With PET-OMat-S (machine-learned potential), we obtain for InGaNAs (space group R3m, No. 160) ((11-20) biaxial strain, ε∥ = +2%, ε⊥ = 0) a strain energy per atom of 7.249 meV atom⁻¹ and an average in-plane stress (tensile positive) of 2.814 GPa. Calculations on WV3O8 (space group C2/m, No. 12) with r2SCAN meta-GGA yield a net magnetic moment μ of 0.4 Bohr magnetons per atom. Calculations on ordered Mg0.375Zn0.625Te (space group Pmm2, No. 25) (Pmm2 atomic arrangement with 54% mixed pairs) with DFT (PBE) yield a reciprocal of the direction-averaged inverse hole effective mass of 0.264 mₑ. Calculations on PbSi3C3Sn (space group P3m1, No. 156) with SevenNet-l3i5 (machine-learned potential) (remark: doubtful: it relaxed to a cell whose proportions differ from the given one's by over 8%) yield a Hill-averaged shear modulus GH of 41.04 GPa, a VRH-averaged elastic modulus E of 108.2 GPa, an elastic stiffness c11 of 188.5 GPa, an elastic stiffness c12 of 65.80 GPa, an elastic stiffness c13 of 56.95 GPa and an elastic stiffness c33 of 163.2 GPa. With PBE+U, we obtain for Rb2Ni2Si2O7 (space group P-31m, No. 162) a maximum local spin moment of 1.810 μ_B. With RPBE, we obtain for NaHgAs (space group P4/nmm) a N(E) within ~0.2 eV of EF of 0.143 states/eV per atom. Calculations on L12 VPt3 ((111) biaxial strain, ε∥ = -1.5%, ε⊥ = 0) with PET-OMat-S (machine-learned potential) yield a strain energy per atom of 12.41 meV atom⁻¹ and an average in-plane stress (tensile positive) of -9.461 GPa. Calculations on Co2RuO4 (space group Imma, No. 74) with HSE03 yield a maximum local spin moment of 2.467 μ_B. Calculations on PbGe2Te3 (space group Immm) with vdW-DF-cx yield a formation enthalpy of -0.2 eV/atom. With PBE+U, we obtain for Mn2Cu3NiO6 (space group C2/m, No. 12) a formation enthalpy of -1.4 eV/atom. Calculations on Zr3Mo3Bi2 (space group R32, No. 155) (-2% isotropic strain within the (0001) plane) with DFT (PBE) yield a strain perpendicular to the (0001) plane of 2.474 %. With PET-MAD-S 1.6 (machine-learned potential), we obtain for CsCl-type CoGa (-0.8% strain applied along the [111] axis) (remark: without LO-TO splitting) a highest optical phonon frequency at Γ of 255 1/cm. With SevenNet-l3i5 (machine-learned potential), we obtain for CaCd2ZnO4 (space group P3m1, No. 156) a lowest zone-centre optic mode frequency (negative when imaginary) of 42.11 1/cm. With PET-OMAD-S (machine-learned potential), we obtain for MgHgS2 (space group R3m) (-2.4% biaxial strain in the (0001) plane) an average volume per atom of 23 Å³/atom. Calculations on ordered InSe0.5S0.5 (space group P-6m2, No. 187) ((0001) biaxial strain, ε∥ = +2%, ε⊥ = 0) with DFT-LDA (remark: doubtful: the gap is so narrow that the bands may be crossed or inverted) yield a calculated energy band gap of 0.1 eV. Calculations on an atomically thin sheet of BiSb3Se6 with HSE06@PBE yield an E_vac − E_VBM of 5.7 eV. Calculations on ordered Mg0.4Zn0.6S0.8Se0.2 (space group R3m, No. 160) (+4.5% isotropic strain within the (0001) plane) with mBJ yield a reciprocal of the direction-averaged inverse hole effective mass of 0.664 mₑ. Calculations on corundum-type indium oxide (+3% strain applied along the [0001] axis) with DFT (PBEsol) (remark: doubtful) yield a reciprocal of the direction-averaged inverse hole effective mass of 1.368 mₑ. When unstrained Mg3Sb2 (P-3m1) is measured, the volume is 26.18 Å³/atom (diffraction). With SevenNet-0+D3(BJ) (machine-learned potential), we obtain for anti-La2O3-type Mg3Sb2 (-3% isotropic strain within the (10-10) plane) an average volume per atom of 25 Å³/atom. With DFT (PBE), we obtain for GaAlNSb (space group R3m, No. 160) (remark: without LO-TO splitting) a highest optical phonon frequency at Γ of 594 1/cm. With PBE+D3(BJ), we obtain for SnPtS4 (space group P3m1, No. 156) (+0.8% isotropic strain within the (0001) plane) an average electron effective mass of 0.55 mₑ. Calculations on ZrGeSi4N8 (space group R3m, No. 160) (+2% isotropic strain within the (11-20) plane) with GFN1-xTB (tight binding) yield a strain energy per atom of 10.60 meV atom⁻¹ and an average in-plane stress (tensile positive) of 8.494 GPa. Calculations on Zn8S2Se3Te3 (space group Pm) (-4.5% biaxial strain in the (001) plane, other dimensions held) with PBE0@PBE yield a calculated energy band gap of 2.0 eV. With DFT-LDA, we obtain for ordered WSe0.25Te1.75 (space group P3m1, No. 156) (-3% strain applied along the [1-100] axis) (remark: doubtful) a reciprocal of the direction-averaged inverse hole effective mass of 0.624 mₑ.